DFT results

r²SCAN predicts that rhombohedral K2Au3 (R-3m, rhombohedral) has a volume of 27.3 Å³/atom. In the lab, K2Au3 (Immm) shows a volume of 27.04 Å³/atom (diffraction).